* TlBiS2 (R-3m), on the r2SCAN+rVV10 structure: evGW0 calculated band gap 1.0 eV; vs experiment: band gap 0.4 eV
* calcite-type iron carbonate: BEEF-vdW mean atomic volume 10 Å^3/atom; vs experiment: volume 9.75 Å³/atom (diffraction)
* rock-salt NbC (Fm-3m), on the r2SCAN structure: RPA crystal cohesive energy 7.69 eV per atom; vs experiment: cohesive energy 8.25 eV per atom (NaCl type)
* SiI4 (silicon tetraiodide) (Pa-3): DFT (PBEsol) calculated band gap 2.7 eV
* rock-salt lanthanum monosulfide: r2SCAN meta-GGA lattice parameter a 5.887 angstrom; vs experiment: a = 5.84 Å (rock-salt)
* Co3 Lu1 (R-3m): B3LYP m_spin(Lu) 0.31 μ_B, m_spin(Co) 1.93 μ_B
* Cd1 S4 Sc2 (Fd-3m): r²SCAN+D3 mean atomic volume 22 Å^3/atom
* C15 NdIr2: revTPSS formation energy per atom -0.6 eV per atom; vs experiment: formation enthalpy -202.8 kJ/mol (powder, direct synthesis calorimetry)
* triclinic ruthenium tetraphosphide: DFT (PBE) formation energy per atom -0.5 eV per atom
* α-Sn (Fd-3m): r²SCAN0 (remark: without LO-TO splitting) highest phonon wavenumber at q = 0 (without LO–TO splitting) 204 1/cm; vs experiment: Sn (alpha (diamond cubic), Fd-3m): highest zone-centre phonon 196.7 cm⁻¹ (film, 300 K, Raman mapping)
* Ba2B6O9(OH)4 (P21): r2SCAN meta-GGA formation energy per atom -2.4 eV per atom
* brannerite-type magnesium metavanadate: SCAN calculated direct band gap 2.98 eV
* LiZnP (lithium zinc phosphide) (F-43m): vdW-DF-cx formation energy per atom -0.5 eV per atom
* K2CuNbS4 (Fddd): RPBE lattice parameter a 5.648 angstrom, b-axis lattice constant 13.903 angstrom, unit-cell edge length c 24.495 angstrom; vs experiment: a = 5.585, b = 13.132, c = 23.126 Å (diffraction, on the paper's own axes)
* Br9 Rb3 Sb2 (P-3m1): HSEsol formation energy per atom -1.2 eV per atom
* rock-salt potassium bromide (Fm-3m): revTPSS (remark: without LO-TO splitting) highest phonon wavenumber at q = 0 (without LO–TO splitting) 103 1/cm; vs experiment: KBr (Fm-3m): highest zone-centre phonon 115 cm⁻¹ (film, far-infrared transmission)